First-principles data

According to r²SCAN+rVV10, RbK₂SnSb₃ (Cm) has a bandgap calculated with spin–orbit coupling (SOC) of 0.00 eV.
At the r²SCAN level, YMgSi₂ (Pnma) shows a resistivity × MFP, worst axis of 68.5 ×10⁻¹⁶ Ω m².
At the r²SCAN+U level, Rb₂Cu₃NiF₁₂ (R3̄m) shows an average volume per atom of 14.4 Å3/atom.
At the r²SCAN level, SrTiRhP₂ (I4̄m2) shows a 3d-projected electron count per Ti site in the occupied bands of 3.0, a normalized first moment of the occupied Ti 3d projected density of states about EF of -2.32 eV, a 4d-projected electron count per Rh site in the occupied bands of 8.4, a normalized first moment of the occupied Rh 4d projected density of states about EF of -3.01 eV, a 3p-projected electron count per P site in the occupied bands of 4.1 and a normalized first moment of the occupied P 3p projected density of states about EF of -3.59 eV.
According to r²SCAN, MnFe₅ (Cmmm) has a colour parameter L* of 75, a CIELAB a* of 0.00, a b* of 2 and a C* value in CIELAB color space of 2.
At the r²SCAN level, Sc₂PtSi₃ (Fmmm) shows an imaginary part of the interband dielectric function at 0.5 eV of 24, an imaginary part of the interband dielectric function at 0.75 eV of 24, an imaginary part of the interband dielectric function at 1 eV of 18, an imaginary part of the interband dielectric function at 1.25 eV of 16, an imaginary part of the interband dielectric function at 1.5 eV of 16 and an imaginary part of the interband dielectric function at 2 eV of 24.
At the GW (G0W0 from r²SCAN) level, InGaN2 (I-42d) shows a calculated bandgap of 1.49 eV. When In0.5Ga0.5N (alloy, wurtzite, P63mc) is measured, the band gap is 1.75 eV (film, 295 K, optical absorption).
At the r²SCAN+rVV10 shifted to the HSE06 gap level, SmErS₂Br₂ (Pmm2) shows a static refractive index n(0) of 2.13, an electronic dielectric constant of 4.52, an index of refraction at 589 nm of 2.21, a long-wavelength birefringence of 0.117, a double refraction for 589 nm light of 0.154 and an Abbe number (νd) of 18.